compound	space group	case	method	remark	result	measured
rubidium chloride (RbCl)	R3m, rhombohedral	-	r2SCAN meta-GGA	-	computed VBM–CBM gap 5.4 eV	RbCl (Fm-3m): band gap 8.5 eV
nickel orthosilicate spinel	-	under biaxial strain of +1.6% in the (110) plane, other dimensions fixed	Hartree-Fock	without LO-TO splitting	highest phonon wavenumber at q = 0 (without LO–TO splitting) 879 cm-1	unstrained Ni2SiO4 (Fd-3m): highest zone-centre phonon 848 cm⁻¹ (Raman)
BaMgPd$_{2}$Zn$_{2}$	P$\bar{3}$m1, trigonal	under biaxial strain of +1% in the (11$\bar{2}$0) plane, other dimensions fixed	WC	-	density of electronic states g(E) within roughly 0.2 eV on either side of the Fermi level 0.412 states/eV per atom; E$_{strain}$ 1.736 meV per atom; direction-averaged in-plane stress σ$_{ip}$ (positive for tension) 1.252 GPa	-
rock-salt cadmium oxide	-	-	HSE06 hybrid DFT	-	computed minimum direct band gap 2.264 eV	smallest direct gap 2.3 eV (rocksalt, optical band gap)
NiAuPb2	P-3m1	-1.2% biaxial strain in the (10-10) plane	SCAN	-	density of electronic states g(E) within roughly 0.2 eV on either side of the Fermi level 0.501 states/eV per atom; ⟨v$_{F}$⟩ 7.627 10⁵ m/s	-
CrNiIrPt	Pmmm, orthorhombic	-	r²SCAN+rVV10	-	density of electronic states g(E) within roughly 0.2 eV on either side of the Fermi level 1.018 states/eV per atom; ⟨v$_{F}$⟩ 3.166 10⁵ m/s; spin polarization P close to the Fermi level 47.46 %; largest on-site spin moment 2.711 Bohr magnetons	-
Sr$_{2}$SnTe$_{3}$	Immm, orthorhombic	-	PET-OMAD-S (machine-learned potential)	-	V/N 35 Å³/atom	-
Rb$_{2}$MgCl$_{2}$Br$_{2}$	I4/mmm, tetragonal	-	DFT-LDA	-	hole conductivity effective mass (directional harmonic mean) 1.645 m₀	-
Li$_{2}$Ga$_{2}$STe$_{3}$	C2, monoclinic	-	r2SCAN meta-GGA	-	average of the 4 shortest interatomic distances from the Ga site 2.546 Å	-
orthorhombic LaYO3	Pnma	+2.4% biaxial strain in the (001) plane	r2SCAN meta-GGA	-	lattice parameter a 6.235 Å; unit-cell edge length b 8.731 Å; cell length c 5.761 Å; theoretical density 5.841 g cm⁻³; avg. NN distance r$_{NN}$ 2.288 Å; minimum distance from Y to its nearest neighbors 2.247 Å	LaYO3 (orthorhombic perovskite, Pnma): a = 5.89, b = 6.086, c = 8.511 Å (Pbnm setting, on the paper's own axes)
Fr2AgGaF6	Fm-3m	-	DFT (PBEsol)	-	static dielectric constant ε$_{0}$ 10	-
SnSi$_{7}$	Amm2, orthorhombic	-	DFT (PBEsol)	-	V/N 22 Å³/atom	-
LaY$_{3}$Pd$_{4}$O$_{10}$	Pm, monoclinic	-	DFT (PBEsol)	-	static dielectric constant ε$_{0}$ 19	-
Ba2H3Cl	P-3m1	-	mBEEF	-	effective mass of electrons 0.62 m₀	-
CsAcTeSe	R3m, rhombohedral	under uniaxial strain of -0.5% in the [11$\bar{2}$0] direction	r2SCAN meta-GGA	-	lattice parameter a 4.736 Å; cell length c 26.46 Å; theoretical density 5.508 g cm⁻³; avg. NN distance r$_{NN}$ 3.348 Å; minimum distance from Te to its nearest neighbors 3.344 Å; largest Te–ligand distance in the first coordination shell 3.347 Å	-
calcium metatantalate (CaTa$_{2}$O$_{6}$)	C2/m, monoclinic	-	SevenNet-l3i5 (machine-learned potential)	-	E$_{f}$ -3.0 eV/atom	-